{"formula": "Cd32S32F", "sg": "P-43m", "case": "no spin", "xc": "r²SCAN", "calculated band gap Eg [eV]": 0.0}
{"formula": "Y3Ho", "sg": "#194", "xc": "r²SCAN", "remark": "4f levels left out", "calculated band gap Eg [eV]": 0.0}
{"formula": "GdO", "sg": "#225", "xc": "r²SCAN", "calculated band gap Eg [eV]": 0.0}
{"formula": "CsPbIBr2", "sg": "Pnma", "xc": "HSE", "calculated band gap Eg [eV]": 3.4}
{"formula": "CdSiN2", "sg": "#33", "xc": "G0W0 with spin-orbit coupling", "calculated band gap Eg [eV]": 3.0}
{"formula": "Bi3SbSe6", "sg": "#160", "xc": "r2SCAN+rVV10", "calculated band gap Eg [eV]": 0.5}
{"formula": "HfLi2Se3", "sg": "#12", "xc": "G0W0 with spin-orbit coupling", "calculated band gap Eg [eV]": 2.3}
{"formula": "Ag3TaSe4", "sg": "P-43m", "xc": "DD-RSH-CAM with spin-orbit coupling", "calculated band gap Eg [eV]": 3.2}
{"formula": "YRhO3", "sg": "Pnma", "xc": "HSE", "calculated band gap Eg [eV]": 2.6}
{"formula": "Zn10Pt45Sb5N", "sg": "#83", "case": "without spin polarization", "xc": "r²SCAN", "calculated band gap Eg [eV]": 0.0}
{"formula": "Cd4HgTe5", "sg": "#82", "xc": "G0W0 with spin-orbit coupling", "calculated band gap Eg [eV]": 1.1, "lab value": "Cd4HgTe5 (alloy, F-43m): band gap 1.05 eV (300 K, optical transmission)"}
{"formula": "Bi8PbGe5O24", "sg": "#82", "xc": "r²SCAN", "calculated band gap Eg [eV]": 2.5}